Calculated properties

With MACE-MPA-0 (machine-learned potential), we obtain for La2NiAl8 in P4/mmm an arithmetic mean of the Voigt and Reuss shear moduli of 50.03 GPa, an aggregate Young's modulus Y (VRH) of 120.4 GPa, a single-crystal elastic constant C11 of 144.5 GPa, a single-crystal elastic constant C12 of 34.99 GPa, a single-crystal elastic constant C13 of 35.71 GPa and a single-crystal elastic constant C33 of 110.6 GPa.

With DFT (PBEsol), we obtain for AuCu in Pmmn a b of 3.574 Å, a crystallographic density Dx of 15.09 g/cm³ and an average nearest-neighbor distance of 2.609 Å. Experimentally, AuCu (tetra-auricupride, P4/mmm) has a density of 15.03 g/cm³.

Calculations on VOF (vanadium(III) oxyfluoride) in Pnma with DFT (PBEsol) yield a cell volume per atom of 10 Å^3/atom.

With DFT (PBE), we obtain for ScAlO3 (scandium aluminate) in R32 a cell volume per atom of 10 Å^3/atom. As measured, ScAlO3 (Pnma) has a volume of 9.30 Å³/atom (293 K, diffraction).

Calculations on HfPtS4 in P2/m (+1.5% biaxial strain in the (100) plane) with GW (G₀W₀@PBE) yield a calculated E_gap of 1.4 eV.

With DFT (LDA), we obtain for CuInCl4 in C2/m (remark: doubtful) a reciprocal of the direction-averaged inverse hole effective mass of 2.376 mₑ.

With DFT (PBE), we obtain for AlBP2 in Cm a crystallographic density Dx of 2.353 g/cm³, an average nearest-neighbor distance of 2.015 Å, an a-axis lattice constant of 14.24 Å, a b of 3.328 Å, a c lattice constant of 6.160 Å and a conventional unit cell angle β of 105.4 °.

With BLYP, we obtain for PbSrZr2O6 in P4/mmm (at 9 GPa) a calculated minimum vertical band gap of 3.244 eV.

Calculations on ZrSiC2 in P3m1 with PW91 (remark: doubtful: it includes the strain energy of another functional's geometry) yield a ΔHf of -0.1 eV/atom.

With PBE0@PBE, we obtain for Sn3S5Se in P3m1 (+1.5% biaxial strain in the (0001) plane) a calculated minimum vertical band gap of 2.544 eV.

Calculations on α-alane (-1% uniaxial strain along [0001]) with DFT (LDA) yield a reciprocal of the direction-averaged inverse hole effective mass of 1.137 mₑ, an E(ε) − E(0) of 0.276 meV per atom and a uniaxial stress σ (positive in tension) of -1.150 GPa.

Calculations on CuYS2 in I-42d with DFT (PBE) yield an electron effective mass m* of 0.88 mₑ.

With HSE06@PBE, we obtain for Rb2PtC2 in P-3m1 a calculated minimum vertical band gap of 1.860 eV.

With PET-OMAD-S (machine-learned potential), we obtain for Li6MgCl8 in Fm-3m (-2.25% biaxial strain in the (110) plane) an E(ε) − E(0) of 3.569 meV per atom and a direction-averaged in-plane stress σip (positive for tension) of -1.519 GPa.

Calculations on ordered WS1.5Se0.5 in P-6m2 (P-6m2 order with 20% unlike pairs) with rev-vdW-DF2 yield a cell volume per atom of 19 Å^3/atom.

Calculations on Au3In4Sn in P4mm (on the lattice of Cu3In4Sn) with rev-vdW-DF2 (remark: doubtful) yield an average DOS within approximately ±0.2 eV of the Fermi level of 0.378 states/eV per atom.

With DFT (LDA), we obtain for GaN (gallium(III) nitride) in P63/mmc a bulk elastic modulus of 178 GPa. Measurements on GaN (hexagonal, P63mc) find a bulk modulus of 210 GPa (Voigt average of measured single-crystal stiffnesses).

With DFT (r2SCAN), we obtain for MnCoPt3Ni3 in P-4m2 an average DOS within approximately ±0.2 eV of the Fermi level of 0.609 states/eV per atom, an electron spin polarization in an energy window around EF of -53.40 % and a largest local magnetic moment (spin contribution) of 3.962 Bohr magnetons.

With MACE-MPA-0 (machine-learned potential), we obtain for Cu2SnS3 (dicopper tin trisulfide) in Cc (-1.6% uniaxial strain along [010]) a cell volume per atom of 20 Å^3/atom. In experiments on unstrained Cu2SnS3 (Cc), the volume is 20.11 Å³/atom (diffraction).

Calculations on CuPt-type PtAg with TPSS yield a cell volume per atom of 16 Å^3/atom.

Calculations on CuGaO2 (copper gallium oxide) in P3m1 (at 6 GPa) with PBE+D3 yield a cell volume per atom of 12 Å^3/atom. Measurements on CuGaO2 (R-3m) at ambient pressure find a volume of 11.32 Å³/atom (diffraction).

Calculations on rutile niobium dioxide with TPSS yield a density of states at the Fermi level of 0.515 states/eV per atom.

Calculations on Ag4Sn in Ccce with DFT (PBE) yield a cell volume per atom of 21 Å^3/atom.

Calculations on ordered Ba0.5Sr0.5Fe2Se3 in Amm2 (spins ferromagnetic) with DFT (PBEsol) yield an average DOS within approximately ±0.4 eV of the Fermi level of 0.800 states/eV per atom, an electron spin polarization in an energy window around EF of -7.03 % and a largest local magnetic moment (spin contribution) of 2.429 Bohr magnetons.

With SevenNet-l3i5 (machine-learned potential), we obtain for fluorite thoria (+1% biaxial strain in the (001) plane) a cell volume per atom of 15 Å^3/atom. In experiments on unstrained ThO2 (Fm-3m), the volume is 14.57 Å³/atom (diffraction).

Calculations on GaScAlInN4 in Cm with DFT (LDA) yield a reciprocal of the direction-averaged inverse hole effective mass of 0.594 mₑ.

With DFT (r2SCAN), we obtain for HfSnSe4 in Imma a crystallographic density Dx of 6.319 g/cm³, an average nearest-neighbor distance of 2.689 Å, an a-axis lattice constant of 7.584 Å, a b of 7.716 Å, a c lattice constant of 11.01 Å and a mean distance between the selenium site and the 3 closest atoms of 2.709 Å.

With PBE+D3(BJ), we obtain for Sb2Se3 in Pnma (+1.5% uniaxial strain along [010]) an E(ε) − E(0) of 1.150 meV per atom and a uniaxial stress σ (positive in tension) of 0.938 GPa.

Calculations on rocksalt boron nitride with r2SCAN+rVV10 yield a cell volume per atom of 5 Å^3/atom. In the lab, BN (F-43m) shows a volume of 5.91 Å³/atom (diffraction).

Calculations on V2AlC MAX phase in P63/mmc (+2.4% uniaxial strain along [11-20], other dimensions held) with SevenNet-l3i5 (machine-learned potential) yield an E(ε) − E(0) of 4.870 meV per atom and a uniaxial stress σ (positive in tension) of 5.271 GPa.

Calculations on BiAlO3 in R3m (on the lattice of BiScO3) with DFT (PBE) yield a calculated E_gap of 3.0 eV.

Calculations on ordered Ba0.5Sr0.5TiO3 in Amm2 with DFT (PBE) yield a cell volume per atom of 13 Å^3/atom.